Computed values

- hexagonal AlHfNi₆ (P6̄m2): DFT-HSE06 computed band gap 0.00 eV
- rhombohedral Ga₅In₃P₈ (R3m): DFT-PBEsol computed band gap 0.80 eV
- cubic AsCl₆NaRb₂ (Fm3̄m): GW (G0W0@HSE06) computed band gap 5.28 eV
- rhombohedral Cd₅PbTe₆ (R3): M05-2X computed band gap 3.31 eV
- V2Pt3Zn (P4/mmm), -0.75% uniaxial strain along [001]: DFT-HSE06 computed band gap 0.00 eV
- orthorhombic Si₇Sn (Pmm2): WC computed band gap 0.24 eV
- rhombohedral boron nitride, P = 4.5 GPa: r2SCAN+rVV10 computed band gap 4.42 eV; vs lab value: BN (3-layer polytype, R3m) at ambient pressure: optical gap = 5.95 eV (8 K, micro-photoluminescence)
- zinc-blende ZnS, biaxially strained by +1.6% in the (110) plane, cell otherwise fixed: DD-RSH-CAM computed band gap 3.82 eV; vs lab value: ZnS (sphalerite, F-43m): band gap = 3.8 eV (p-type)
- monoclinic MgO₈P₂Sn (C2/m): DFT-HSE06 computed band gap 4.95 eV
- cubic In₂YZr (Fm3̄m): HISS computed band gap 0.00 eV
- cubic HfRu₂Si (Fm3̄m): PBEsol+DMFT computed band gap 0.00 eV
- Pb3S2Br2 (C2/m): DD-r2SCANH computed band gap 2.42 eV